First-principles data

- cubic Li$_3$Ag (Fm$\bar{3}$m, no. 225), +2.4% biaxial strain parallel to (001): MACE-MPA-0 (machine-learned potential) lowest zone-centre optic mode frequency (negative when imaginary) 145.1 cm⁻¹
- orthorhombic Sn$_2$SiGeSe$_8$ (Pmmm, no. 47): MACE-MPA-0 (machine-learned potential) lowest zone-centre optic mode frequency (negative when imaginary) -123.2 cm⁻¹
- rhombohedral cadmium germanium nitride (CdGeN$_2$) (R3m, no. 160): PET-OMAD-S (machine-learned potential) lowest zone-centre optic mode frequency (negative when imaginary) 81.98 cm⁻¹
- trigonal CrMoN$_2$ (P$\bar{3}$m1, no. 164): MACE-MPA-0 (machine-learned potential) lowest zone-centre optic mode frequency (negative when imaginary) 62.30 cm⁻¹
- Al3P2As (P3m1): DFT-PBEsol lowest zone-centre optic mode frequency (negative when imaginary) 75.04 cm⁻¹
- ZnTe (P6422), +2.25% biaxial strain in the (0001) plane: DFT (LDA) lowest zone-centre optic mode frequency (negative when imaginary) 42.31 cm⁻¹
- tetragonal In$_3$SbP$_2$ (I$\bar{4}$m2, no. 119), (110) plane strained biaxially by -1.5%, remaining dimensions unchanged: DFT (r2SCAN) lowest zone-centre optic mode frequency (negative when imaginary) 42.33 cm⁻¹
- tungsten(IV) sulfide (WS$_2$), ultrathin sheet, in-plane uniaxial ε = +2%, ⊥ shortest lattice translation, other dimensions kept constant: DFT-PBEsol lowest zone-centre optic mode frequency (negative when imaginary) 290.8 cm⁻¹
- hexagonal KSrCO$_3$F (P$\bar{6}$m2, no. 187): DFT-PBE lowest zone-centre optic mode frequency (negative when imaginary) 66.09 cm⁻¹, average ε$_∞$ 2.306, directionally averaged long-wavelength refractive index 1.519, birefringence (n$_e$ − n$_o$) -0.120; vs experimental value: size of the birefringence = 0.1049 (at 1064 nm, refractive indices measured at five wavelengths)
- hexagonal LiMg$_7$ (P$\bar{6}$m2, no. 187), -0.5% biaxial strain parallel to (0001): MEAM (force field) lowest zone-centre optic mode frequency (negative when imaginary) 107.2 cm⁻¹
- MnTe2 (Fd-3m): PET-OMat-S (machine-learned potential) lowest zone-centre optic mode frequency (negative when imaginary) 45.97 cm⁻¹
- tetragonal RbPbI$_2$Br (P4/mmm, no. 123), at 4 gigapascals: PET-OMAD-S (machine-learned potential) lowest zone-centre optic mode frequency (negative when imaginary) -34.73 cm⁻¹
- MgO (Fm-3m), +3% biaxial strain in the (001) plane, other dimensions held: DFT-PBEsol lowest zone-centre optic mode frequency (negative when imaginary) 304.4 cm⁻¹, average ε$_∞$ 3.246, directionally averaged long-wavelength refractive index 1.802, birefringence (n$_e$ − n$_o$) -0.019; vs experimental value: unstrained MgO (fcc, Fm-3m): refractive index = 1.736 (at 589 nm); unstrained MgO (rocksalt, Fm-3m): electronic permittivity = 2.95 (single crystal, 295 K, infrared reflectance)
- trigonal WMoN$_2$ (P3m1, no. 156): SevenNet-0 (machine-learned potential) lowest zone-centre optic mode frequency (negative when imaginary) -80.58 cm⁻¹
- InBiC3N6 (R3c, rhombohedral): DFT-PBEsol lowest zone-centre optic mode frequency (negative when imaginary) 50.65 cm⁻¹
- GaS, sheet, on the lattice of GaSe: PET-OMAD-S (machine-learned potential) lowest zone-centre optic mode frequency (negative when imaginary) 68.75 cm⁻¹